Calculated properties

GGA-PBE predicts that Sr2SiCO6 [R32, no. 155] (+3% equibiaxial strain in (0001)) has a mean atomic volume of 16.1 Å³/atom.

GFN1-xTB (tight binding) predicts that ordered In0.2Al0.8P [R3m, no. 160] (uniaxial [0001] strain of +1%) has a mean atomic volume of 22.6 Å³/atom.

MACE-MPA-0 (machine-learned potential) gives ordered Sn0.2Ge0.2Si0.6 [R3m, no. 160] (+2% equibiaxial strain in (0001)) a mean atomic volume of 24.4 Å³/atom.

GGA-PBEsol predicts that Ti2N2S [Cmc2_1, no. 36] (at 4 GPa) has a mean atomic volume of 16.0 Å³/atom.

DFT-LDA gives SrNbSbS6 [P312] (-1.5% uniaxial strain along [0001]) a mean atomic volume of 23.9 Å³/atom.

In experiments on Cu (Fm-3m), the volume is 11.49 Å³/atom (180 K, diffraction). revTPSS gives fcc copper a mean atomic volume of 11.3 Å³/atom.

MACE-MPA-0+D3(BJ) (machine-learned potential) gives In2GaAlO6 [Cm, no. 8] (uniaxial [010] strain of -2%) a mean atomic volume of 11.7 Å³/atom.

GGA-PBEsol gives TiAgSi2 [P4/nmm] a mean atomic volume of 14.9 Å³/atom.

GGA-PBEsol predicts that Ga3AlB2N6 [Cm, no. 8] has a mean atomic volume of 9.3 Å³/atom.

MACE-MPA-0 (machine-learned potential) gives titanium orthosilicate [C2, no. 5] (+1% equibiaxial strain in (010)) a mean atomic volume of 16.2 Å³/atom.

Experiment gives PtBi2 (Pa-3) a volume of 25.09 Å³/atom (diffraction). PET-MAD-S 1.6 (machine-learned potential) gives platinum dibismuthide [P-3m1, no. 164] (starting from the C2/m structure) a mean atomic volume of 27.4 Å³/atom.

GGA-PBEsol gives GeSi2 [I-4m2, no. 119] a mean atomic volume of 21.0 Å³/atom.